Calculated properties

## Gd3CuO6 [No. 2]
r2SCAN+rVV10 results
bulk modulus: 138 GPa

## BaNd2CuO5 [P4/mbm], (001) surface
r2SCAN meta-GGA results
surface energy: 1.31 J/m²

## Y2O2(TeO3) [No. 14]
r2SCAN meta-GGA results
magnetic moment: 0.00 μB per atom

## Ge6SiO8 [No. 216]
r2SCAN meta-GGA results
density: 4.08 g/cm³
energy above competing phases: 169 meV/atom
cohesive energy: 4.90 eV/atom

## Zr5Pt3 [P63/mcm], (10-12) surface
r2SCAN meta-GGA results
surface energy: 1.65 J/m²

## Pt4GaSi3 [Pm]
r2SCAN meta-GGA results
volume: 15.2 Å³ per atom

## calcium gallate [No. 227]
r2SCAN+rVV10 results
volume: 11.6 Å³ per atom
lab value: CaGa2O4 (P21/c): volume = 13.29 Å³/atom (diffraction)

## Zn3WN4 [No. 31], neutral N vacancy (VN)
r2SCAN meta-GGA results
change of the net moment by a vacancy: 1 μB

## Pd2AuBi [No. 225]
r2SCAN meta-GGA results
bulk modulus: 132 GPa

## alpha-SnSe [Pnma]
the study of doping limits (r2SCAN+rVV10, against HSE06's band edges) results
n-type doping limit below the conduction-band bottom: -0.04 eV
p-type doping limit above the valence-band top: -0.40 eV

## ScPd6Sn(201) surface [No. 123]
r2SCAN meta-GGA results
surface energy: 1.44 J/m²

## KHC5O4S2 [P21/c]
r2SCAN meta-GGA results
formation energy: -0.72 eV per atom

## Cu3PSe2S2 [No. 31]
r2SCAN with spin-orbit coupling results
spin splitting at the valence edge in r2SCAN: 8 meV
linear coefficient of the valence edge's spin splitting in r2SCAN: 0.11 eV Å
share of Rashba's pattern in the valence edge's spins in r2SCAN: 61 %
share of the valence edge's spins on one axis in r2SCAN: 99 %
overall share of the valence edge's spins on one axis in r2SCAN: 99 %

## Zr2TiN [No. 71], Ir as a dilute alloying solute
r2SCAN meta-GGA results
heat of solution of Ir: 0.58 eV
heat of solution of Ir at saturation: 2.98 eV
change of volume by one atom of Ir: -4.6 Å³

## Li7O2Br2Cl [No. 139], neutral Li vacancy (VLi), at the Li-rich extreme
r2SCAN meta-GGA results
formation energy: 3.91 eV

## AlTaCl8 [No. 63]
r2SCAN+rVV10 results
density: 3.05 g/cm³
energy above competing phases: 23 meV/atom
cohesive energy: 3.97 eV/atom